First-principles data

At the r²SCAN level, the (001) surface of MgZn3Pt2O8 [Cmm2] (remark: may be polar) shows a surface formation energy of 1.41 J m-2.

At the r²SCAN+rVV10 level, half-Heusler LiMgSb [F-43m] shows a bulk modulus K of 41 GPa.

At the r²SCAN+D4 level, a copper monotelluride(0001) slab [P-3m1] shows a WF of 5.12 eV.

According to HSE06+D3, ordered Ge₀.₂Si₀.₈ [R3m] has a heat of formation of 0.01 eV per atom.

According to PBEsol, Hf₃Sn₂B₃ [P-6m2] has a density of 11.11 g/cm^3, an energy above the convex hull of competing phases of 19 meV/atom and a DOS at the Fermi level of 0.17 per eV per atom.

According to RPBE, a Mo₁₉N₂₇(0001) slab [P31m] (slab: large) has a F adsorption energy (RPBE) of 1.30 eV.

According to r²SCAN+rVV10, ordered Rb₃.₅Li₀.₅Hf₁₁Te₂₄ [P1] has a density of 6.71 g/cm^3, an energy above the convex hull of competing phases of 41 meV/atom, a cohesive energy of 4.52 eV per atom and a DOS at the Fermi level of 0.00 per eV per atom.

According to HSE06, lutetium hafnate [C2/m] has a total magnetic moment per atom of 0.00 μB per atom.

At the r²SCAN level, Pr₃AsO₆ [Pc] (no spin) shows a heat of formation of -3.06 eV per atom.

According to r²SCAN+rVV10, SrNdSbS₄ [Pnma] has a density of 4.67 g/cm^3 and an energy above the convex hull of competing phases of 1 meV/atom.

At the r²SCAN level, KBiTe₂ [R-3m] shows a density of 5.61 g/cm^3, an energy above the convex hull of competing phases of -54 meV/atom and a cohesive energy of 2.65 eV per atom.

At the r²SCAN level, Er₂ZnSi₃ [Fmmm] (remark: 4f moments left out) shows a total magnetic moment per atom of 0.00 μB per atom.

According to HSE06, Y₂₀Hf₉N₃₂ [R32] has a theoretical minimum direct band gap of 1.55 eV, a density of 7.36 g/cm^3 and an energy above the convex hull of competing phases of 40 meV/atom.

At the DD-RSH-CAM with r²SCAN's spin-orbit coupling level, Mg11InSe8S4 [P1] shows a theoretical band gap of 1.95 eV.

At the HSE06 level, aluminum antimonide shows a total magnetic moment per atom of 0.00 μB per atom.

At the r²SCAN level, Th₂Nb₂C₃ [C2/m] shows a surface energy of the most stable facet and termination of 1.16 J m-2 and a work function Φ for the most stable facet and termination of 2.79 eV.

According to r²SCAN, Ta3Ga2N2 [P-6m2] has a shear elastic modulus of 115 GPa and an E of 294 GPa.

According to r²SCAN, Ca₄SnAs₄ [P2₁] has a heat of formation of -1.10 eV per atom.

At the r²SCAN level, Sc₃Hf₄NbN₈ [P4/mmm] shows a volume of 11.3 Å3/atom.

According to r²SCANh, Sr₂₃InW₇ReN₃₂ [Cm] has a volume of 19.2 Å3/atom.

At the PBEsol level, Hf₈Zr₈C₁₂F₉ [P-3m1] shows a volume of 12.7 Å3/atom.

At the DD-r²SCANH with spin-orbit coupling level, ordered AlAs₀.₂₅P₀.₇₅ [P6₃mc] shows a theoretical band gap of 2.70 eV.

According to r²SCAN+rVV10, Rb₂VSe₃ [Fmmm] has a total magnetic moment per atom of 0.00 μB per atom.

According to r²SCAN, LiCd2Zn2AlS6 [P1] (gap: HSE06, wavelength: 589, thickness: 500) has a theoretical EP at the smallest direct gap of 6.01 eV.

At the r²SCAN level, a C₅₁S(10-11) slab [R3] (remark: may be polar) shows a surface formation energy of 3.01 J m-2.

According to r²SCAN+rVV10, GeSiS₃ [P2₁/c] has a shear elastic modulus of 14 GPa and an E of 34 GPa.

According to HSE06, Cu₂In₂SiS₆ [Cc] has a volume of 21.2 Å3/atom.

According to r²SCAN, Co₂IrPd₅Pt₂ [P4/mmm] has a total magnetic moment per atom of 0.77 μB per atom.

According to HSE06, TcB₃O₈ [P2₁2₁2₁] has a theoretical minimum direct band gap of 3.93 eV.

According to DD-RSH-CAM with spin-orbit coupling, V₂WO₈ [P-3m1] has a theoretical DD-RSH-CAM minimum direct gap minus fundamental gap of 0.05 eV.

Experimentally, Co2TaGa (Fm-3m) has a volume of 12.99 Å³/atom (diffraction). At the r²SCAN level, Co2TaGa [Fm-3m] shows a volume of 12.9 Å3/atom.

According to HSE06, ordered KW₃Se₁.₅S₁.₅ [P-3] has a theoretical band gap of 0.24 eV.